Simulation summary

Q: What does r²SCAN give for Ni substituting for Cu in CuInPI (space group I212121) (1 in 8)?
A: The calculated ε(lowest unoccupied) − ε(highest occupied) is 0.016 eV.

Q: What does PBE give for the tetragonal AgSrSeF(100) surface (space group P4/nmm) (film thickness 4.2 Å)?
A: The valence band maximum below the vacuum level is 4.44 eV.

Q: What does r²SCAN give for a V_Al^0 center in cubic AlP (aluminum monophosphide) (space group Pa-3) (supercell of 32 atoms, under aluminum-rich conditions)?
A: The defect formation enthalpy ΔHf is 4.17 eV.

Task: estimate the PBEsol result for rhombohedral ordered Mg0.5Cd0.5SnO3 (space group R3).
Answer: calculated band gap Eg 1.42 eV

Task: estimate the HSEsol result for the rhombohedral ordered Mg0.25Zn0.75O(11-20) surface (space group R3m) (film thickness 6.4 Å).
Answer: valence band maximum below the vacuum level 6.83 eV

Task: estimate the PET-MAD-S 1.6 (machine-learned potential) result for a (100) slab of monoclinic NbAs2 (niobium diarsenide) (space group C2/m) (film thickness 16.3 Å).
Answer: surface energy per unit area 1.49 J/m²

Task: estimate the MS2 result for the (110) surface of antifluorite Na2Se (space group Fm-3m) (14.5 Å film).
Answer: EA 2.27 eV

Task: estimate the PBEsol result for a neutral O vacancy (10-fold site) in Hf3ZrO8 (space group I-42m) (24-atom cell, from the pure elements).
Answer: defect formation enthalpy ΔHf 6.19 eV

Q: What does r²SCAN give for a V_Fe^0 center in rhombohedral ferric fluoride (32-atom supercell) (remark: not the ground state)?
A: The calculated widest band gap in the vicinity of the Fermi level is 0.721 eV.

Q: What does LDA give for the orthorhombic VTiGe2Si2(110) surface (space group F222) (film thickness 6.2 Å) (remark: doubtful: it includes the strain energy of another functional's geometry)?
A: The surface energy per unit area is 1.94 J/m².

Task: estimate the MACE-MPA-0+D3(BJ) (machine-learned potential) result for 1T-hafnium(IV) selenide (space group P-3m1).
Answer: V/N 23.9 Å^3/atom

Task: estimate the r²SCAN result for C49 TiSi2 (space group Cmcm).
Answer: lattice parameter a 3.529 Å, lattice parameter b 13.53 Å and c lattice constant 3.565 Å
As measured, TiSi2 (Cmcm) has a = 3.55, b = 13.49, c = 3.55 Å (film, X-ray diffraction, on the paper's own axes).